Calculations on Nb3 Ta1 Te8 [P3̄m1, #164] (non-spin-polarized) with vdW-DF3-opt2 yield a density of 7.74 g/cm^3 and a density of states at the Fermi energy of 0.696 per eV per atom.
With DFT-r2SCAN, we obtain for Ga1 Li2 Rh1 [F4̄3m, #216] a modulus of elasticity in shear of 39 GPa and a Young's modulus of 102 GPa.
Calculations on Ba3 Dy4 O9 [R32, #155] with r2SCAN0, of the electrons alone, at long wavelengths yield a birefringence Δn of 0.021 and a real part of the refractive index of 1.888.
With DFT-r2SCAN, we obtain for Ba3 In2 S4 Te2 [Imm2, #44] (temperature: 300) a κ_L,c(300 K) from DFT (r2SCAN) + phonon BTE of 0.78 W m⁻¹ K⁻¹.
With DFT-PBEsol, we obtain for Gd1 Pt3 [Pm3̄m, #221] a maximum current spin polarization in any direction (electron–phonon scattering only) of 0.00 %, a magnitude of the average transport spin polarization (electron–phonon scattering only) of 0.00 % and a phonon-limited electrical resistivity at 300 K in the lowest-resistivity direction of 14.08 μΩ·cm.
Experimentally, O3 W1 (monoclinic, P21/c) has a band gap of 2.8 eV. With DFT-HSE06, we obtain for O3 W1 [P2₁/c, #14] a calculated direct gap E_g^dir of 3.21 eV.
As measured, Ca3Al2O6 (Pm-3m) has a volume of 13.43 Å³/atom (diffraction). With DFT-r2SCAN, we obtain for Ca3Al2O6 [R-3c] a V/N of 13.7 Å³ per atom.
With Meep, on r2SCAN with the gap of HSE06, we obtain for Ba2Cr2Ti4O13 [C2/m] a wire-grid extinction ratio (ER) at λ = 365 nm of 0.1 dB and a wire-grid transmission for the passed polarisation at 365 nm of 96 %.
Calculations on Cd2 P3 Sb1 Sn2 [C2, #5] with Boltzmann equation in r2SCAN+rVV10 yield a proportion of κ_L due to wave-like phonon tunnelling at 300 K (Boltzmann equation, r2SCAN) of 0.55 %, a highest-to-lowest directional ratio of lattice thermal conductivity κ_l at 300 K obtained by solving the BTE with r2SCAN force constants of 1.21, a minimum over directions of the lattice thermal conductivity κ_l at 300 K from r2SCAN Boltzmann transport of 7.62 W m⁻¹ K⁻¹, a mean relative spectral width of the phonon modes at 300 K from Boltzmann transport theory at the r²SCAN level of 0.83 % and an orientation-averaged phonon thermal conductivity at 300 K from r²SCAN Boltzmann transport calculations of 8.38 W m⁻¹ K⁻¹.
With r2SCAN+rVV10, we obtain for the (110) surface of thiospinel CuIr2S4 [Fd-3m] a γ_surf of 1.29 J m-2.
Calculations on B1 Cu2 Ga1 Se4 [I4̄, #82] with Boltzmann equation in r2SCAN yield a proportion of κ_L due to wave-like phonon tunnelling at 300 K (Boltzmann equation, r2SCAN) of 2.00 %, a highest-to-lowest directional ratio of lattice thermal conductivity κ_l at 300 K obtained by solving the BTE with r2SCAN force constants of 1.10, a minimum over directions of the lattice thermal conductivity κ_l at 300 K from r2SCAN Boltzmann transport of 5.19 W m⁻¹ K⁻¹, a mean relative spectral width of the phonon modes at 300 K from Boltzmann transport theory at the r²SCAN level of 1.90 % and an orientationally averaged κ_lat at 300 K from r2SCAN of 5.36 W m⁻¹ K⁻¹.
Calculations on Er2CuAl [P4/mmm] with DFT-r2SCAN yield a density of 8.31 g/cm^3, an energy above the lowest-energy combination of other phases of 31 meV/atom and a density of states at the Fermi energy of 0.61 per eV per atom.
Calculations on AgZn2AlSe4 [I-42m] with r2SCAN+rVV10 yield a density of 5.17 g/cm^3, an energy above the lowest-energy combination of other phases of 10 meV/atom and a cohesive energy per atom of 3.39 eV atom⁻¹.
Calculations on Cu1 Ir1 La1 [Pnma, #62] with DFT-r2SCAN yield a V/N of 19.8 Å³ per atom.
With DFT-HSE06, we obtain for Ba3 Mo2 O9 [R3̄c, #167] an ε_s of 19.6.
Calculations on half-Heusler ThPtSn with Boltzmann equation in r2SCAN+rVV10 yield a proportion of κ_L due to wave-like phonon tunnelling at 300 K (Boltzmann equation, r2SCAN) of 2.00 %, a highest-to-lowest directional ratio of lattice thermal conductivity κ_l at 300 K obtained by solving the BTE with r2SCAN force constants of 1.00, a minimum over directions of the lattice thermal conductivity κ_l at 300 K from r2SCAN Boltzmann transport of 4.46 W m⁻¹ K⁻¹, a mean relative spectral width of the phonon modes at 300 K from Boltzmann transport theory at the r²SCAN level of 1.20 %, an orientation-averaged phonon thermal conductivity at 300 K from r²SCAN Boltzmann transport calculations of 4.46 W m⁻¹ K⁻¹ and an average lattice thermal conductivity at 300 K for a grain size of 20 nm (r2SCAN+rVV10) of 2.1 W m⁻¹ K⁻¹.
With DD-r2SCANH with spin-orbit coupling, we obtain for ilmenite CdTiO₃ a lowest direct band-to-band transition energy minus band gap in DD-r2SCANH of 0.10 eV.
Calculations on Cd4 Se5 Zn1 [R3m, #160] (temperature: 600, bands: hse06, doping: 21) with Boltzmann transport at a constant relaxation time (r2SCAN's bands fitted to HSE06's, without spin-orbit coupling) yield a (S²σ)_max for hole doping (CRTA, τ = 10 fs, T = 600 K) of 28.0 μW/(cm K²), a best-axis power factor S²σ at optimal hole doping at 600 K for a relaxation time of 10 fs of 31.5 μW/(cm K²) and a ratio of the maximum p-type power factor along the best axis to the worst-axis power factor at the same carrier concentration and 600 K of 1.5.
Calculations on MgZr5N6 [C2/m] with r2SCAN+rVV10 yield a bulk modulus B of 249 GPa.
Calculations on Pb1 S4 Tl2 Zr1 [C2/c, #15] with DFT-r2SCAN yield a bulk modulus B of 44 GPa.
With DFT-r2SCAN, we obtain for the (100) surface of Mo6Fe11C5 [C2/m] a WF of 4.52 eV.
Calculations on Sm2RhCu [P21/m] with DFT-r2SCAN (remark: 4f moments left out) yield a net magnetization of 0.00 μ_B/atom.
Calculations on tetragonal ZrOS [P4/nmm, #129] with r2SCAN+rVV10 yield a modulus of elasticity in shear of 96 GPa and a Young's modulus of 246 GPa.
In the lab, Zn2MoO4(TeO3) (P21) shows a volume of 14.14 Å³/atom (293 K, diffraction). Calculations on Zn2MoO4(TeO3) [P21] with DFT-HSE06 yield a V/N of 14.6 Å³ per atom.